Simulation summary

IrBiSe in P213, -0.8% uniaxial strain along [111] | HSE | lattice parameter along the a axis 6.300 Å | volumetric mass density 12.76 g/cc | ⟨dNN⟩ 2.588 Å | minimum distance from Se to its nearest neighbors 2.537 Å | maximum first-shell Se–neighbour separation r_max 2.724 Å | mean strain normal to the load axis 0.226 %; vs experimental value: unstrained IrBiSe (pyrite type, P213): a = 6.29 Å (298 K, ordered), density 12.82 g/cm³ (298 K, ordered, X-ray density)
orthorhombic GaInO3 in Cmc21, +1% (010) biaxial strain | HSE06+D3 | lattice parameter along the a axis 3.281 Å | lattice parameter b 15.04 Å | c lattice constant 5.209 Å | volumetric mass density 6.007 g/cc | ⟨dNN⟩ 1.910 Å | minimum distance from In to its nearest neighbors 2.120 Å
A15 Nb3Al in Pm-3n, at 4.5 GPa | r²SCAN | lattice parameter along the a axis 5.140 Å | volumetric mass density 7.478 g/cc | ⟨dNN⟩ 2.646 Å | minimum distance from Nb to its nearest neighbors 2.570 Å | maximum first-shell Nb–neighbour separation r_max 3.147 Å | (V − V0)/V0 -2.564 %; vs experimental value: Nb3Al (A15, Pm-3n) at ambient pressure: a = 5.187 Å (pressed powder fired in helium), density 7.3 g/cm³
monoclinic FeGaI6 in Cm | HSE06+D3 | lattice parameter along the a axis 13.65 Å | lattice parameter b 8.475 Å | c lattice constant 7.807 Å | volumetric mass density 3.896 g/cc | ⟨dNN⟩ 2.527 Å | β angle of the conventional unit cell 123.2 degrees
C15 Co2Nb, uniaxial strain ε = -1.2% along [111] | r²SCAN | lattice parameter along the a axis 6.658 Å | volumetric mass density 9.488 g/cc | ⟨dNN⟩ 2.474 Å | minimum distance from Co to its nearest neighbors 2.342 Å | maximum first-shell Co–neighbour separation r_max 2.366 Å | mean strain normal to the load axis 0.323 %; vs experimental value: unstrained Co2Nb (C15, Fd-3m): a = 6.773 Å (298 K)
hexagonal GaInS3 in P61, at p = 3 GPa | HSE | lattice parameter along the a axis 6.598 Å | c lattice constant 17.70 Å | volumetric mass density 4.191 g/cc | ⟨dNN⟩ 2.291 Å | minimum distance from S to its nearest neighbors 2.239 Å | maximum first-shell S–neighbour separation r_max 2.689 Å; vs experimental value: GaInS3 (hexagonal, P65) at ambient pressure: a = 6.6, c = 17.9 Å (single crystal, 100 K, single-crystal X-ray diffraction)
orthorhombic Ag3Cu4Pt in Pmm2, +0.5% (100) biaxial strain | r²SCAN | lattice parameter along the a axis 3.823 Å | lattice parameter b 3.993 Å | c lattice constant 7.461 Å | volumetric mass density 11.27 g/cc | ⟨dNN⟩ 2.626 Å | minimum distance from Pt to its nearest neighbors 2.608 Å
monoclinic Cd5S2SeTe2 in Cm | HSE | lattice parameter along the a axis 14.56 Å | lattice parameter b 4.393 Å | c lattice constant 10.76 Å | volumetric mass density 5.341 g/cc | ⟨dNN⟩ 2.623 Å | β angle of the conventional unit cell 119.8 degrees
NbMoRuCo in F-43m, -2.4% uniaxial strain along [111] | GGA-PBEsol | lattice parameter along the a axis 6.064 Å | volumetric mass density 10.40 g/cc | ⟨dNN⟩ 2.523 Å | minimum distance from Mo to its nearest neighbors 2.492 Å | maximum first-shell Mo–neighbour separation r_max 2.671 Å | mean strain normal to the load axis 0.829 %
rhombohedral C2Y3 in R-3m, at p = 0.5 GPa | r²SCAN | lattice parameter along the a axis 3.624 Å | c lattice constant 28.06 Å | volumetric mass density 4.538 g/cc | ⟨dNN⟩ 2.431 Å | minimum distance from C to its nearest neighbors 2.382 Å | maximum first-shell C–neighbour separation r_max 2.630 Å
rocksalt CNb in Fm-3m | r²SCAN | lattice parameter along the a axis 4.482 Å | volumetric mass density 7.741 g/cc | ⟨dNN⟩ 2.241 Å | minimum distance from Nb to any other atom 2.241 Å; vs experimental value: a = 4.446 Å (face-centred cubic), density 7.82 g/cm³ (cubic, theoretical (fully dense))
tetragonal Bi2MgO6 in P42/mnm, -1% (001) biaxial strain | r²SCAN | lattice parameter along the a axis 4.798 Å | c lattice constant 9.847 Å | volumetric mass density 7.887 g/cc | ⟨dNN⟩ 2.074 Å | minimum distance from Bi to its nearest neighbors 2.093 Å | maximum first-shell Bi–neighbour separation r_max 2.117 Å; vs experimental value: unstrained Bi2MgO6 (trirutile, P42/mnm): a = 4.826, c = 9.719 Å (X-ray diffraction)
CaFe7O12 in Im-3 | GGA-PBEsol (remark: not the ground state) | lattice parameter along the a axis 7.102 Å | mean distance between the Fe site and its first-shell neighbors 1.881 Å
cubic C4MoTa3 in Pm-3m | r²SCAN | lattice parameter along the a axis 4.444 Å | volumetric mass density 12.99 g/cc | ⟨dNN⟩ 2.222 Å
tetragonal AuMn3N in P-4m2, -1.5% (110) biaxial strain | r²SCAN | lattice parameter along the a axis 4.069 Å | c lattice constant 3.906 Å | volumetric mass density 9.655 g/cc | ⟨dNN⟩ 2.151 Å | minimum distance from Au to its nearest neighbors 2.779 Å | maximum first-shell Au–neighbour separation r_max 2.916 Å
cubic AgNi4Se8 in F-43m, uniaxial strain ε = +0.8% along [111] | r²SCAN | lattice parameter along the a axis 10.18 Å | volumetric mass density 6.129 g/cc | ⟨dNN⟩ 2.406 Å | minimum distance from Ag to its nearest neighbors 2.501 Å | maximum first-shell Ag–neighbour separation r_max 2.506 Å | mean strain normal to the load axis -0.272 %